Computed values

compound & space group & case & theory & remark & result & expt. \\
\hline
WTaSi$_{2}$ & P$\bar{6}$m2 & - & PBE & - & volume 16 A^3/atom & - \\
LaCrGe$_{3}$ & P6$_{3}$/mmc & spins alternating (0001) planes & PBE & - & near-Fermi-level density of states (DOS, window half-width ≈ 0.4 eV) 0.542 states/eV per atom; largest local spin magnetic moment μ$_{spin}$ 1.837 Bohr magnetons; energy relative to the FM-initialized state 88.45 meV per Cr atom & LaCrGe3 (hexagonal BaNiO3-type, P63/mmc): ordered moment = 1.22 μB (for Cr, neutron diffraction) \\
Cs$_{2}$Au$_{2}$I$_{3}$Cl$_{3}$ & Fmm2 & +2.4% uniaxial strain along [001], other dimensions held & PBE & - & strain-induced change in total energy 1.090 meV/atom; σ (uniaxial, tension positive) 0.380 GPa & - \\
ScY & R-3m & on the lattice of CeY & PBE & doubtful & near-Fermi-level density of states (DOS, window half-width ≈ 0.2 eV) 2.023 states/eV per atom & - \\
NaCl-type SnSe & - & - & LDA & - & speed of sound (longitudinal, polycrystalline) 3.958 km/s; v$_{t}$ (polycrystal) 2.194 km/s; Θ$_{D}$ (elastic) 247.0 K & SnSe (Pnma): longitudinal speed of sound = 2730 m/s, or 2.73 km/s (ultrasonic pulse echo), transverse speed of sound = 1250 m/s (ultrasonic pulse echo), Debye temperature = 189 K (polycrystal, calorimetric, T^3 term of the low-temperature heat capacity) \\
Hg$_{10}$SSe$_{8}$Te & Cm & - & PBEsol & - & mean Hg-site bond distance (CN = 4) 2.668 Å & - \\
KLi$_{3}$H$_{8}$N$_{4}$ & I$\bar{4}$ & on the lattice of AgLi3H8N4 & HSE06@PBE & - & computed lowest direct bandgap 4.442 eV & - \\
FeCoAgPb & F$\bar{4}$3m & at 12 GPa & PBE & doubtful & near-Fermi-level density of states (DOS, window half-width ≈ 0.2 eV) 0.461 states/eV per atom; spin polarization around the Fermi energy -15.25 % & - \\
Ta$_{2}$Nb$_{4}$C$_{3}$N$_{3}$ & P3m1 & - & vdW-DF & - & volume 11 A^3/atom & - \\
hcp Au & P6$_{3}$/mmc & - & SCAN & - & near-Fermi-level density of states (DOS, window half-width ≈ 0.2 eV) 0.289 states/eV per atom; average band velocity magnitude at E$_{F}$ 13.46 10⁵ m/s & - \\
rock-salt SnTe & Fm-3m & -2% biaxial strain in the (110) plane & PBEsol & - & density 6.799 g/cm^3; average nearest-neighbor distance 3.075 Å; shortest bond length from Sn to its first coordination sphere 3.075 Å; largest Sn–ligand distance in the first coordination shell 3.128 Å; strain along the (110) plane normal 1.369 % & unstrained SnTe (cubic, Fm-3m): density = 6.45 g/cm³ \\
Co$_{3}$Ni$_{2}$Si$_{10}$ & R$\bar{3}$m & -4.5% biaxial strain in the (11-20) plane, other dimensions held & PBEsol & - & near-Fermi-level density of states (DOS, window half-width ≈ 0.4 eV) 0.187 states/eV per atom & - \\